compound & space group & case & functional & result & measured \\
\hline
Co2Ge & Pnma & uniaxial strain ε = +1.6% along [010] & DFT (PBEsol) & lattice constant a 4.935 Å; lattice constant b 3.831 Å; lattice constant c 7.084 Å; density 9.448 g/cm³; mean distance to the nearest neighbour 2.354 Å; shortest distance from Ge to its first shell of neighbours 2.334 Å & Co2Ge (orthorhombic Co2Si-type, Pnma): a = 5.02, b = 3.82, c = 7.26 Å (XRD, on the paper's own axes); unstrained Co2Ge (hexagonal, P63/mmc): density 8.91 g/cm³ (theoretical) \\
HfZrSeO5 & Pm & uniaxial strain ε = -1.5% along [010] & HSE06+D3 & lattice constant a 4.057 Å; lattice constant b 3.225 Å; lattice constant c 8.193 Å; density 6.668 g/cm³; mean distance to the nearest neighbour 1.907 Å; shortest distance from Hf to its first shell of neighbours 2.126 Å & - \\
CeCo3B2 & P6/mmm & biaxial ε_∥ = +1%, (0001) plane & r2SCAN meta-GGA & lattice constant a 5.071 Å; lattice constant c 2.943 Å; density 8.579 g/cm³; mean distance to the nearest neighbour 2.217 Å; shortest distance from B to its first shell of neighbours 2.075 Å; longest distance from B to its first shell of neighbours 2.075 Å & unstrained CeCo3B2 (P6/mmm): a = 5.057 Å (298 K) \\
CrPt5 & Cmmm & - & DFT (PBEsol) & lattice constant a 3.854 Å; lattice constant b 11.65 Å; lattice constant c 3.894 Å; density 19.51 g/cm³; mean distance to the nearest neighbour 2.697 Å & - \\
PrNi5 & P6/mmm & - & DFT (PBEsol) & lattice constant a 4.787 Å; lattice constant c 3.927 Å; density 9.254 g/cm³; mean distance to the nearest neighbour 2.458 Å; shortest distance from Pr to its first shell of neighbours 2.764 Å; longest distance from Pr to its first shell of neighbours 3.096 Å & a = 4.957, c = 3.976 Å (CaCu5 type), density 8.55 g/cm³ (CaCu5 type, X-ray density from lattice constants) \\
Pb5Se2Te3 & Immm & - & r2SCAN meta-GGA & lattice constant a 4.512 Å; lattice constant b 6.418 Å; lattice constant c 22.60 Å; density 8.001 g/cm³; mean distance to the nearest neighbour 3.140 Å & - \\
D022 VAl3 & - & - & r2SCAN meta-GGA & lattice constant a 3.742 Å; lattice constant c 8.236 Å; density 3.798 g/cm³; mean distance to the nearest neighbour 2.646 Å & a = 3.777, c = 8.324 Å (powder X-ray diffraction) \\
Zr6In2N & P4/mmm & uniaxial strain ε = +1% along [110] & r2SCAN meta-GGA & lattice constant a 4.509 Å; lattice constant c 8.946 Å; density 7.221 g/cm³; mean distance to the nearest neighbour 2.663 Å; shortest distance from Zr to its first shell of neighbours 2.255 Å; longest distance from Zr to its first shell of neighbours 3.208 Å & - \\
CaB6 & Pm-3m & - & DFT (PBEsol) & lattice constant a 4.130 Å; density 2.474 g/cm³; mean distance to the nearest neighbour 1.860 Å & a = 4.154 Å (D2_1), density 2460 kg/m³, or 2.46 g/cm³ (CaB6 type) \\
NbRu2RhAl2 & P4mm & - & r2SCAN meta-GGA & lattice constant a 3.061 Å; lattice constant c 9.096 Å; density 8.805 g/cm³; mean distance to the nearest neighbour 2.608 Å & - \\
CO2 & Pnma & at 2 GPa & HSE06+D3 & lattice constant a 8.728 Å; lattice constant b 4.988 Å; lattice constant c 3.568 Å; density 1.882 g/cm³; mean distance to the nearest neighbour 1.161 Å; shortest distance from O to its first shell of neighbours 1.161 Å & CO2 (solid, Pa-3) at ambient pressure: density 1.627 g/cm³ (143 K) \\
Pt3Si & C2/m & biaxial ε_∥ = -2%, (100) plane & r2SCAN meta-GGA & lattice constant a 7.737 Å; lattice constant b 7.703 Å; lattice constant c 5.281 Å; density 17.37 g/cm³; mean distance to the nearest neighbour 2.371 Å; shortest distance from Si to its first shell of neighbours 2.325 Å & Pt3Si (C2/m): a = 7.724, b = 7.767, c = 5.39 Å (on the paper's own axes); unstrained Pt3Si (α, low-temperature, GePt3 type, C2/m): density 17.56 g/cm³ \\
Co5Ga6 & Immm & -2% uniaxial strain along [100] & r2SCAN meta-GGA & lattice constant a 3.935 Å; lattice constant b 5.625 Å; lattice constant c 12.06 Å; density 8.867 g/cm³; mean distance to the nearest neighbour 2.420 Å; shortest distance from Ga to its first shell of neighbours 2.395 Å & - \\
WZrS2Se2 & P3m1 & - & r²SCAN+rVV10 & lattice constant a 3.521 Å; lattice constant c 12.24 Å; density 6.282 g/cm³; mean distance to the nearest neighbour 2.555 Å & - \\
La4IrO7 & C2/m & uniaxial strain ε = -1.5% along [010] & r2SCAN meta-GGA & lattice constant a 13.66 Å; lattice constant b 3.889 Å; lattice constant c 9.547 Å; density 7.707 g/cm³; mean distance to the nearest neighbour 2.218 Å; shortest distance from O to its first shell of neighbours 1.944 Å & - \\
Pb8S5SeTe2 & P2/m & - & r2SCAN meta-GGA & lattice constant a 7.526 Å; lattice constant b 4.346 Å; lattice constant c 14.40 Å; density 7.705 g/cm³; mean distance to the nearest neighbour 3.021 Å; β of the conventional cell 99.97 ° & - \\
V3Cr5 & P4/mmm & -1% biaxial strain in the (110) plane & r2SCAN meta-GGA & lattice constant a 2.869 Å; lattice constant c 11.45 Å; density 7.276 g/cm³; mean distance to the nearest neighbour 2.441 Å; shortest distance from V to its first shell of neighbours 2.463 Å; longest distance from V to its first shell of neighbours 2.535 Å & - \\
Co3NiAl2 & Cm & biaxial ε_∥ = +1.6%, (100) plane & r2SCAN meta-GGA & lattice constant a 10.30 Å; lattice constant b 2.711 Å; lattice constant c 5.206 Å; density 6.785 g/cm³; mean distance to the nearest neighbour 2.465 Å; shortest distance from Ni to its first shell of neighbours 2.455 Å & - \\
Ca4Bi2O & I4/mmm & - & r2SCAN meta-GGA & lattice constant a 4.743 Å; lattice constant c 16.52 Å; density 5.309 g/cm³; mean distance to the nearest neighbour 2.714 Å & a = 4.719 Å \\
TaNb2Co8Al & R3m & uniaxial strain ε = +0.5% along [0001] & DFT (PBEsol) & lattice constant a 4.659 Å; lattice constant c 22.98 Å; density 9.978 g/cm³; mean distance to the nearest neighbour 2.445 Å; shortest distance from Al to its first shell of neighbours 2.713 Å; longest distance from Al to its first shell of neighbours 2.847 Å & - \\
Rb2MgH4 & I4/mmm & - & DFT (PBEsol) & lattice constant a 4.112 Å; lattice constant c 13.99 Å; density 2.797 g/cm³; mean distance to the nearest neighbour 2.261 Å & - \\
ordered Mg3PdAl0.5Ga0.5 & Pmm2 & uniaxial strain ε = -1% along [010] & r2SCAN meta-GGA & lattice constant a 4.502 Å; lattice constant b 7.837 Å; lattice constant c 5.364 Å; density 3.995 g/cm³; mean distance to the nearest neighbour 2.599 Å; shortest distance from Ga to its first shell of neighbours 2.501 Å & - \\
ordered GaSi0.5Ge0.5O3 & P31m & at 6 gigapascals & HSE06 hybrid DFT & lattice constant a 4.858 Å; lattice constant c 5.652 Å; density 4.832 g/cm³; mean distance to the nearest neighbour 1.753 Å; shortest distance from O to its first shell of neighbours 1.635 Å; longest distance from O to its first shell of neighbours 1.927 Å & - \\
Ti2Ni4ZnAl & P-3m1 & uniaxial strain ε = -3.6% along [1-100] & r2SCAN meta-GGA & lattice constant a 3.896 Å; lattice constant c 7.638 Å; density 6.834 g/cm³; mean distance to the nearest neighbour 2.391 Å; shortest distance from Zn to its first shell of neighbours 2.349 Å; longest distance from Zn to its first shell of neighbours 2.393 Å & - \\
Cu2Sb-type MnAlGe & - & - & DFT (PBEsol) & lattice constant a 3.848 Å; lattice constant c 5.827 Å; density 5.949 g/cm³; mean distance to the nearest neighbour 2.506 Å; shortest distance from Al to its first shell of neighbours 2.519 Å; longest distance from Al to its first shell of neighbours 2.723 Å & a = 3.914, c = 5.933 Å (Cu2Sb type), density 5.65 g/cm³ (tetragonal) \\
TaV2Ge2 & P4/mbm & - & r2SCAN meta-GGA & lattice constant a 6.711 Å; lattice constant c 3.284 Å; density 9.613 g/cm³; mean distance to the nearest neighbour 2.533 Å; shortest distance from Ta to its first shell of neighbours 2.620 Å; longest distance from Ta to its first shell of neighbours 2.620 Å & - \\
A7 P & R-3m & biaxial ε_∥ = -1%, (0001) plane & r²SCAN+D3(BJ) & lattice constant a 3.405 Å; lattice constant c 9.102 Å; density 3.376 g/cm³; mean distance to the nearest neighbour 2.276 Å; shortest distance from P to its first shell of neighbours 2.276 Å; longest distance from P to its first shell of neighbours 2.276 Å & unstrained P (cubic P4, I-43m): density 1820 kg/m³ (298 K) \\
SrMg6Zn4 & P-6m2 & - & r2SCAN meta-GGA & lattice constant a 7.736 Å; lattice constant c 4.487 Å; density 3.534 g/cm³; mean distance to the nearest neighbour 2.806 Å & - \\
SrBi2O6 & P-31m & at 5 gigapascals & HSE06 hybrid DFT & lattice constant a 5.507 Å; lattice constant c 5.169 Å; density 7.359 g/cm³; mean distance to the nearest neighbour 2.129 Å; shortest distance from Sr to its first shell of neighbours 2.500 Å; longest distance from Sr to its first shell of neighbours 2.500 Å & SrBi2O6 (P-31m) at ambient pressure: a = 5.541, c = 5.34 Å (diffraction) \\
LiH3O2 & C2/m & -1.5% biaxial strain in the (001) plane & HSE06+D3 & lattice constant a 7.162 Å; lattice constant b 8.069 Å; lattice constant c 3.141 Å; density 1.619 g/cm³; mean distance to the nearest neighbour 1.146 Å; shortest distance from O to its first shell of neighbours 0.966 Å & LiH3O2 (C2/m): a = 7.37, b = 8.26, c = 3.19 Å (diffraction, on the paper's own axes); unstrained LiH3O2 (monoclinic, C2/m): density 1510 kg/m³ (298 K) \\
CoNiC2 & Pm & - & r2SCAN meta-GGA & lattice constant a 3.656 Å; lattice constant b 2.526 Å; lattice constant c 3.746 Å; density 7.439 g/cm³; mean distance to the nearest neighbour 1.705 Å; β of the conventional cell 113.9 ° & - \\
γ-InSe & - & uniaxial strain ε = +1% along [1-100] & HSE06+D3 & lattice constant a 4.056 Å; lattice constant c 25.61 Å; density 5.327 g/cm³; mean distance to the nearest neighbour 2.641 Å; shortest distance from Se to its first shell of neighbours 2.641 Å; longest distance from Se to its first shell of neighbours 2.647 Å & unstrained InSe (rhombohedral, R3m): a = 4.005, c = 24.96 Å (X-ray diffraction), density 5.59 g/cm³ \\